Calculated properties

According to PBEsol, LaYO$_3$ [P3m1, trigonal] (remark: doubtful: it includes the strain energy of another functional's geometry) has a formation energy of -3.62 eV per atom.
According to PET-OMat-S (machine-learned potential), TiN [P6$_3$/mmc, hexagonal] has a V/N of 9.6 A^3/atom. As measured, TiN (Fm-3m) has a volume of 9.49 Å³/atom (diffraction).
At the LDA level, a 2D form of PbBr$_2$ (two layers, parallel, Br over a deeper Br) shows a valence band maximum below the vacuum level of 7.10 eV.
At the PET-OMAD-S (machine-learned potential) level, SnSi [R-3m, rhombohedral] shows a formation energy of 0.21 eV per atom.
According to SevenNet-l3i5 (machine-learned potential), Hf$_3$Zr$_3$O$_2$ [P312, trigonal] (2 + 2 superlattice) has a G$_H$ of 46.63 GPa, a modulus of elasticity (Hill average) of 126.0 GPa, a ν$_{VRH}$ of 0.352, a speed of sound (longitudinal, polycrystalline) of 4.569 km s⁻¹, a transverse wave speed c$_T$ in a polycrystalline solid of 2.185 km s⁻¹ and a Debye temperature from elastic constants of 279.8 K.
According to PBE+D4, CsCl-type MgLi has a density of electronic states g(E) within roughly 0.4 eV on either side of the Fermi level of 0.407 states/eV per atom.
At the LDA level, Sn$_2$Pb$_2$Se$_2$TeS [P4/mmm, tetragonal] (2 + 2 superlattice) shows a computed band gap of 0.00 eV.
According to r2SCAN, TaWSiGe [Pmm2, orthorhombic] (1 + 1 superlattice) has a density of electronic states g(E) within roughly 0.4 eV on either side of the Fermi level of 0.439 states/eV per atom.
At the r2SCAN level, LiAg$_3$ [I4/mmm, tetragonal] shows a V/N of 16.6 A^3/atom.
According to LDA+U, a 2D form of CoO$_2$ (two layers, parallel, O over a deeper O) has a highest spin magnetic moment among all atomic sites of 1.078 μB.
According to TPSS, LiScSeS [P-6m2, hexagonal] (3 + 3 superlattice) has a computed band gap of 0.95 eV.
At the rev-vdW-DF2 level, a 2D form of WSe$_2$ (two layers, turned 180°, Se over Se) shows a lattice parameter along the a axis of 3.300 Å, a mean nearest-neighbor separation of 2.544 Å, a thickness between the outermost atoms of 10.51 Å and an interlayer separation d (center to center) of 7.141 Å.
At the SevenNet-0 (machine-learned potential) level, LiAgGa$_2$O$_4$ [P3m1, trigonal] (1 + 1 superlattice) shows a V/N of 12.7 A^3/atom.
At the PBEsol level, PtPdSi [I-4m2, tetragonal] shows a computed band gap of 0.00 eV.
At the PBE+D3(BJ) level, WMoSeSTe$_2$ [P3m1, trigonal] (1 + 1 superlattice) shows a mass per unit volume of 8.476 g/cc, a mean nearest-neighbor separation of 2.560 Å, a lattice parameter along the a axis of 3.353 Å, a length of lattice vector c of 13.00 Å, a mean interatomic distance between selenium and its 3 nearest neighbouring atoms of 2.539 Å and a mean interatomic distance between sulfur and its 3 nearest neighbouring atoms of 2.426 Å.
At the MACE-MPA-0 (machine-learned potential) level, Sr$_2$HfTaO$_6$ [P4/mmm, tetragonal] (2 + 2 superlattice) shows a formation energy of -3.28 eV per atom.
According to PBEsol, WCo2Al [P4/mmm] (remark: doubtful: it includes the strain energy of another functional's geometry) has a formation energy of -0.15 eV per atom.
According to HSE06, ScAlB2N4 [P3m1] (1 + 1 superlattice) has a computed band gap of 3.13 eV.
At the PBE+D3(BJ) level, a sheet of AsSbSe2Te (remark: doubtful) shows a valence band maximum below the vacuum level of 5.42 eV.
According to SevenNet-0 (machine-learned potential), HfTiTaNbN$_4$ [P2/m, monoclinic] (1 + 1 superlattice) has a formation energy of -1.40 eV per atom.
At the PET-OMat-S (machine-learned potential) level, In2GaAlSb2As2 [P1] (2 + 2 superlattice) shows a K$_0$ of 46 GPa.
According to MS2, bcc Fe [Im-3m, cubic] has a density of electronic states g(E) within roughly 0.4 eV on either side of the Fermi level of 0.817 states/eV per atom, a DOS spin polarization near E$_F$ of 38.53 % and a highest spin magnetic moment among all atomic sites of 2.143 μB. Experiment gives it an ordered moment of 2.2 μB (bcc, for Fe, 0 K, neutron diffraction).
According to r²SCAN+D3(BJ), a 2D form of Bi$_2$S$_3$ (two layers, parallel, S over a deeper S) has an adhesion energy between the two layers of 0.292 J m-2.
According to PBEsol, WSiC$_2$ [P6$_3$mc, hexagonal] has a V/N of 11.6 A^3/atom.